PBEsol predicts that Cu6AsN (space group Fm-3m, cubic) has a calculated band gap of 0.66 eV.
HSE06 gives Ti2BiSbAs2 (space group Cm, monoclinic) a calculated band gap of 0.00 eV.
LDA (VWN) predicts that AlInAsBi (space group Pmm2, orthorhombic) has a calculated band gap of 0.00 eV.
HSE06 gives FeNiP (space group P-62m, hexagonal) a calculated band gap of 0.00 eV.
HISS gives CaMgRh2C2 (space group Fmmm, orthorhombic) a calculated band gap of 0.00 eV.
HSE06 gives CsNaLiAs (space group R3m, rhombohedral) a calculated band gap of 0.56 eV.
HSE06 gives LiLa2AuO2Te2 (space group P-4m2, tetragonal) a calculated band gap of 2.07 eV.
rVV10 predicts that RuHCl6 (space group C2/m, monoclinic) (at 2 GPa) has a calculated band gap of 0.32 eV.
HSE03 gives Al2BAs3 (space group Imm2) (+1% biaxial strain in the (100) plane, other dimensions held) a calculated band gap of 1.26 eV.
HSE06 gives Sr2Ge (distrontium germanide) (space group Fm-3m, cubic) (under uniaxial strain of -1.5% in the [111] direction) a calculated band gap of 0.73 eV.
HSE06 predicts that AgIrZn2 (space group I-4m2, tetragonal) has a calculated band gap of 0.00 eV.
HSE06 predicts that YAlO3 (yttrium monoaluminate) (space group R-3c, rhombohedral) ((0001) in-plane biaxial strain of -1.2%) has a calculated band gap of 6.89 eV.
r²SCAN predicts that PbMg4Te2Se3 (space group Cm, monoclinic) has a calculated band gap of 2.17 eV.
Measurements on CdZn3Se4 (alloy, F-43m) find a band gap of 2.46 eV (film, 15 K, photoluminescence). DD-r²SCANH predicts that CdZn3Se4 (space group P-4m2) has a calculated band gap of 2.36 eV.
SCAN predicts that Ba2Se3S (space group P1, triclinic) has a calculated band gap of 1.07 eV.
Measurements on unstrained GeTe (R3m) find an optical gap of 0.8 eV (crystalline, approximate absorption edge, probably Burstein-shifted above the true gap). HSE06 predicts that α-GeTe (space group R3m) (+2% uniaxial strain along [11-20]) has a calculated band gap of 0.64 eV.
HSE06 predicts that W4GaGeC2 (space group P-6m2) has a calculated band gap of 0.00 eV.
HSE06 predicts that MoMgZn2 (space group P4/mmm) has a calculated band gap of 0.00 eV.
HSE06 gives RbLiZnF6 (space group P312) (+0.75% uniaxial strain along [0001]) a calculated band gap of 0.00 eV.
HISS gives Ca4SiGeO8 (space group F222, orthorhombic) a calculated band gap of 6.64 eV.
r²SCAN+D3(BJ) predicts that Al4BiAsSb2 (space group R3m, rhombohedral) has a calculated band gap of 0.36 eV.
Experiment gives ZnP2 (black modification (type 2)) a band gap of 1.6 eV (single crystal, 2 K, from C exciton series, E parallel to c). GW (G₀W₀@PBEsol) gives ZnP2 (zinc diphosphide) (space group I4_122, tetragonal) a calculated band gap of 1.45 eV.
r²SCAN predicts that SrLi2Te2 (space group I4/mmm, tetragonal) has a calculated band gap of 2.19 eV.
Measurements on unstrained HgSe (F-43m) find a band gap of 0.0 eV (zero-gap material). HSE06 predicts that zinc-blende mercuric selenide (space group F-43m, cubic) ((110) in-plane biaxial strain of +1%) has a calculated band gap of 0.00 eV.